Calculated properties

In the lab, PbS0.5Se0.5 (alloy, Fm-3m) shows a band gap of 0.33 eV (300 K). With HSE03, we obtain for Pb2SSe [R-3m] a theoretical smallest direct gap of 0.815 eV.

With PBE0@PBE, we obtain for HfSnSiO<sub>6</sub> [#3] a theoretical band gap of 6.0 eV.